Calculations on NiCuAl [I4mm] with revPBE yield a density of states N(E) averaged over approximately EF ± 0.2 eV of 0.447 states/eV per atom and a Fermi-surface average of vF of 6.570 10⁵ m/s.

Calculations on AlB2-type zirconium diboride [P6/mmm] with revPBE yield a density of states N(E) averaged over approximately EF ± 0.2 eV of 0.104 states/eV per atom.

With r2SCAN, we obtain for LuAuGe [P6_3mc] ((0001) in-plane biaxial strain of +4.5%) a density of states N(E) averaged over approximately EF ± 0.2 eV of 0.135 states/eV per atom, a ΔE vs. the undeformed cell of 55.01 meV/atom and a mean in-plane stress σ∥ (positive = tensile) of 9.056 GPa.

With PBEsol, we obtain for CuAl3 [I4/mmm] a density of states N(E) averaged over approximately EF ± 0.2 eV of 0.353 states/eV per atom, a Fermi-surface average of vF of 11.96 10⁵ m/s, a G_Hill of 36.10 GPa, a VRH Young's modulus of 96.83 GPa, an elastic stiffness c11 of 172.3 GPa and an elastic stiffness c12 of 76.18 GPa.

With r2SCAN, we obtain for Sr2N [R-3m] a density of states N(E) averaged over approximately EF ± 0.2 eV of 0.293 states/eV per atom and a Fermi-surface average of vF of 5.058 10⁵ m/s.

Calculations on MgNiBi [F-43m] (on the lattice of MgNiSb) with LDA yield a density of states N(E) averaged over approximately EF ± 0.2 eV of 0.417 states/eV per atom, a Fermi-surface average of vF of 7.752 10⁵ m/s and a maximum spin magnetic moment on a single atom of 0.000 Bohr magnetons.

With PBEsol, we obtain for PtSb [P6_3/mmc] (cell parameters taken from NiSb) a density of states N(E) averaged over approximately EF ± 0.2 eV of 0.306 states/eV per atom, a Fermi-surface average of vF of 9.300 10⁵ m/s, an intraband plasma frequency ωp (isotropic average) of 7.107 eV, a free-carrier plasma energy in the ab plane of 7.188 eV, a Drude plasma frequency for light polarized along c of 6.942 eV and an orientation-averaged ρλ product of 10.52 10⁻¹⁶ Ω m².

Measurements on In (I4/mmm) find a plasma energy of 10.9 eV (unrestricted Drude plus two-Lorentz fit). With PBEsol, we obtain for face-centered tetragonal indium a density of states N(E) averaged over approximately EF ± 0.2 eV of 0.448 states/eV per atom, a Fermi-surface average of vF of 15.11 10⁵ m/s, an intraband plasma frequency ωp (isotropic average) of 10.76 eV, a free-carrier plasma energy in the ab plane of 10.95 eV, a Drude plasma frequency for light polarized along c of 10.37 eV and an orientation-averaged ρλ product of 6.915 10⁻¹⁶ Ω m².

With LDA, we obtain for TiTaMoAl5 [P4/mmm] a density of states N(E) averaged over approximately EF ± 0.2 eV of 0.626 states/eV per atom.

With PBE, we obtain for LaAl6 [Pm-3m] (remark: doubtful: the average over energy may be far from the value at the Fermi level itself, and can even change the other way) a density of states N(E) averaged over approximately EF ± 0.2 eV of 0.864 states/eV per atom.

Calculations on AlB2-type yttrium diboride [P6/mmm] with PBE yield a density of states N(E) averaged over approximately EF ± 0.2 eV of 0.321 states/eV per atom and a Fermi-surface average of vF of 6.049 10⁵ m/s.

With WC, we obtain for titanium(IV) sulfide [I4_1/amd] (remark: doubtful) a density of states N(E) averaged over approximately EF ± 0.2 eV of 0.297 states/eV per atom.

With AM05, we obtain for dinickel boride [I4/mcm] a density of states N(E) averaged over approximately EF ± 0.2 eV of 0.604 states/eV per atom.

With LDA, we obtain for Au2InSn [P-6m2] (cell parameters taken from Au2AgSn) a density of states N(E) averaged over approximately EF ± 0.2 eV of 0.282 states/eV per atom and a Fermi-surface average of vF of 11.18 10⁵ m/s.

Calculations on Nb3Au [Pm-3n] with revPBE yield a density of states N(E) averaged over approximately EF ± 0.2 eV of 1.439 states/eV per atom.

With LDA, we obtain for rocksalt scandium antimonide [Fm-3m] a density of states N(E) averaged over approximately EF ± 0.2 eV of 0.184 states/eV per atom and a Fermi-surface average of vF of 6.959 10⁵ m/s.